DFT results

MACE-MPA-0 (machine-learned potential) gives orthorhombic Au4CuGa (Cmmm) an average volume per atom of 16.7 Å^3/atom.
r2SCAN predicts that In6AsS4 (Cmcm) (remark: doubtful: it relaxed to a cell whose proportions differ from the given one's by over 8%) has a formation energy per atom of -0.46 eV atom⁻¹.
PBEsol predicts that trigonal SrSnV2O8 (P-3m1) has an average volume per atom of 15.3 Å^3/atom.
r2SCAN gives orthorhombic Cs2YbBrCl3 (Cmme) an energy difference ΔE with respect to the Immm ordered configuration of -2.637 meV atom⁻¹.
r2SCAN+SOC predicts that monoclinic Rh3ReAs4 (Pm) (+1% (001) biaxial strain) has an electronic density of states near the Fermi level (within about 0.2 eV) of 0.500 states/eV per atom.
HSE06 gives tetragonal Cu2ZnTiS4 (I-4) an electron band mass of 0.76 m_e.
v2-sregTM predicts that cubic VCo (Pm-3m) ([111] axis strained uniaxially by -1.5%) has a magnetic moment of 0.96 μB/atom.
r2SCAN predicts that monoclinic C4H7BrINTe2 (Cc) has an average volume per atom of 16.7 Å^3/atom.
PBEsol gives Ti3Si5C8 (P3m1) (on the lattice of Zr3Si5C8) a harmonic mean of the directional hole effective masses of 0.660 m_e.
r2SCAN predicts that RhPd4Zn5 (P4/mmm) (+2% uniaxial strain along [001]) has a unit-cell edge length a of 3.031 angstrom, a lattice parameter c of 15.14 angstrom, a ρ_calc of 10.21 g/cm³, an average nearest-neighbour interatomic distance of 2.610 angstrom, a minimum distance from Rh to its nearest neighbors of 2.585 angstrom and a maximum distance from Rh to its first-shell neighbors of 2.585 angstrom.
r2SCAN predicts that K2TeO4 (I4/mmm) (on the lattice of Rb2TeO4) has a ΘD (elastic) of 354.7 K.
PBEsol predicts that orthorhombic Mo3Pt4Co (Cmm2) has a ΘD (elastic) of 360.0 K.
r2SCAN+D3(BJ) predicts that rhombohedral hafnium diselenide (HfSe2) (R-3m) has a calculated lowest direct band-gap energy E_dir of 1.762 eV. Experimentally, HfSe2 (1T, P-3m1) has a smallest direct gap of 2.02 eV (reflectivity).
PBEsol gives orthorhombic gallium vanadate (GaVO4) (Cmmm) a bulk modulus of 201 GPa.
r2SCAN+D4 predicts that tetragonal NaHTe (P4/nmm) has a formation energy per atom of -0.48 eV atom⁻¹.
mBEEF predicts that tetragonal La3Pd2O7 (I4/mmm) (remark: doubtful: it includes the strain energy of another functional's geometry) has a formation energy per atom of -2.40 eV atom⁻¹.
r2SCAN predicts that Mg3Hg2STe4 (R3m) (+3% uniaxial strain along [1-100]) has a strain energy of 3.680 meV atom⁻¹ and a uniaxial stress (tension positive) of 1.243 GPa.
PBEsol gives tetragonal Pd7Cu (I4/mmm) an elastic constant C33 of 248.0 GPa, an elastic constant C44 of 85.26 GPa, a Poisson's ratio (Hill) of 0.364, a longitudinal wave speed cL in a polycrystal of 4.872 km/s, a transverse acoustic velocity vT in polycrystalline form of 2.254 km/s and a ΘD (elastic) of 312.3 K.
rVV10 gives NbW3S4Se4 (Imm2) (+2% uniaxial strain along [001]) an electronic density of states near the Fermi level (within about 0.4 eV) of 0.335 states/eV per atom, a strain energy of 4.300 meV atom⁻¹ and a uniaxial stress (tension positive) of 3.244 GPa.
SOGGA predicts that rhombohedral CdZnSSe (R3m) has a calculated lowest direct band-gap energy E_dir of 0.670 eV. In the lab, Cd0.5Zn0.5S0.5Se0.5 (wurtzite, P63mc) shows a band gap of 2.43 eV (film, 300 K, optical transmission).
LDA gives triclinic C6H8Al2O4 (P-1) (at 1.5 GPa) a calculated lowest direct band-gap energy E_dir of 3.336 eV.
HISS gives tetragonal TiIr4Ge3 (I4/mmm) a lowest optical phonon frequency at Γ (imaginary shown as negative) of -96.48 1/cm.
PBEsol predicts that MgZr3Pt2 (P4/mmm) has an average volume per atom of 18.9 Å^3/atom.
r2SCAN gives trigonal Ti2WMoCo8 (P3m1) (remark: doubtful) an electronic density of states near the Fermi level (within about 0.4 eV) of 1.091 states/eV per atom, a spin polarization P close to the Fermi level of -35.25 %, an arithmetic mean of the Voigt and Reuss shear moduli of 78.64 GPa, an E_Hill of 209.5 GPa, an elastic constant C11 of 333.1 GPa and an elastic constant C12 of 156.2 GPa.
LDA predicts that tetragonal CrPd5P (P4/mmm) has an electronic density of states near the Fermi level (within about 0.2 eV) of 0.757 states/eV per atom, a spin polarization P close to the Fermi level of 81.60 %, a maximum local spin moment of 2.817 μB, a magnetocrystalline anisotropy per atom (positive favours an easy axis over an easy plane) of -0.013 meV atom⁻¹, a magnetocrystalline anisotropy energy per unit volume (positive values favor an easy axis) of -0.143 MJ/m³ and a local orbital moment on the most magnetic species of 0.008 μB.
BEEF-vdW predicts that Fe5Ge (P-3m1) has a magnetic moment of 1.88 μB/atom.
PBEsol gives monoclinic sodium bichromate (Na2Cr2O7) (C2/m) a formation energy per atom of -1.90 eV atom⁻¹. Measurements on Na2Cr2O7 (P-1) find a formation enthalpy of -1978.6 kJ/mol (298 K).
r2SCAN predicts that tetragonal MnAu4Cd3 (I4/mmm) (fixed MnAu4Zn3 cell) has a magnetic moment of 0.50 μB/atom.
PBEsol predicts that Nb3Ru4In (R-3m) (-1.5% biaxial strain in the (0001) plane) has an electronic density of states near the Fermi level (within about 0.2 eV) of 0.988 states/eV per atom, a strain energy of 8.132 meV atom⁻¹ and a mean in-plane stress σ∥ (positive = tensile) of -5.722 GPa.
r2SCAN gives monoclinic VW2 (P21/m) an index of refraction n for 193 nm light of 1.240.
HSEsol+SOC gives monoclinic V2ReS6 (Cm) ([010] axis strained uniaxially by -1.5%) a calculated energy band gap of 0.00 eV.
r2SCAN+D3(BJ) gives triclinic C6H10Cl4N4Sn (P-1) a harmonic mean of the directional hole effective masses of 1.496 m_e.